{"formula": "hexagonal BiSeBr (bismuth selenobromide)", "sg": "P6₃mc", "case": "nanosheet, 2 layers", "xc": "rev-vdW-DF2", "calculated smallest direct gap [eV]": 1.446, "observed": "BiSeBr (Pnma): smallest direct gap = 1.54 eV (film, room-temperature photoluminescence peak)"}
{"formula": "tetragonal Tl₂ZnF₄ (001)", "sg": "I4/mmm", "case": "20.7 Å film", "xc": "r2SCAN", "calculated smallest direct gap [eV]": 4.120}
{"formula": "orthorhombic MgZn₂Te₃ (110)", "sg": "C222₁", "case": "17.7 Å film", "xc": "HISS", "calculated smallest direct gap [eV]": 2.931}
{"formula": "trigonal ZnB₂C₈N₈ (zinc tetracyanoborate)", "sg": "P3̄m1", "case": "nanosheet, 1 layer", "xc": "SCAN+rVV10", "calculated smallest direct gap [eV]": 5.734}
{"formula": "tetragonal CaPdBN (100)", "sg": "P4/nmm", "case": "13.1 Å film", "xc": "HSE06", "calculated smallest direct gap [eV]": 0.398}
{"formula": "trigonal In₃AlAs₄ (112̄0)", "sg": "P3m1", "case": "8.4 Å film", "xc": "HISS", "calculated smallest direct gap [eV]": 2.181}
{"formula": "MgCd4S5", "sg": "R3m", "case": "(11-20) surface, 6.2 Å film", "xc": "HSE06", "calculated smallest direct gap [eV]": 2.966}
{"formula": "trigonal Mg₂Ga₂S₂Se₃", "sg": "P3̄m1", "case": "nanosheet, 2 layers", "xc": "HISS", "calculated smallest direct gap [eV]": 2.123, "hole mass (harmonic mean over directions) [m_e]": 0.375}
{"formula": "tetragonal BaAgBi (100)", "sg": "P4/nmm", "case": "12.4 Å film", "xc": "HISS+SOC", "calculated smallest direct gap [eV]": 0.311}
{"formula": "monoclinic InGaTe₃ (001)", "sg": "P2₁/c", "case": "22.1 Å film", "xc": "r²SCAN+rVV10", "calculated smallest direct gap [eV]": 0.994}
{"formula": "USb2O6", "sg": "C2/m", "case": "sheet, 2 layers", "xc": "rVV10", "calculated smallest direct gap [eV]": 1.702}
{"formula": "trigonal Pb₂Bi₂S₅", "sg": "P3̄m1", "xc": "HSE06", "calculated smallest direct gap [eV]": 1.297}
{"formula": "monoclinic NaGaAs (001)", "sg": "C2/m", "case": "7.1 Å film", "xc": "vdW-DF-C09", "calculated smallest direct gap [eV]": 0.867}
{"formula": "orthorhombic Cd₃Zn₂S₅ (100)", "sg": "Imm2", "case": "7.9 Å film", "xc": "LDA", "calculated smallest direct gap [eV]": 1.984}
{"formula": "monoclinic FrAsSe₃ (100)", "sg": "P2₁", "case": "19.8 Å film", "xc": "sX-LDA", "calculated smallest direct gap [eV]": 1.139}
{"formula": "hexagonal TlBr (thallium(I) bromide)", "sg": "P6₃/mmc", "xc": "GW (G0W0@r²SCAN)", "calculated smallest direct gap [eV]": 3.601, "observed": "TlBr (Pm-3m): smallest direct gap = 3.02 eV"}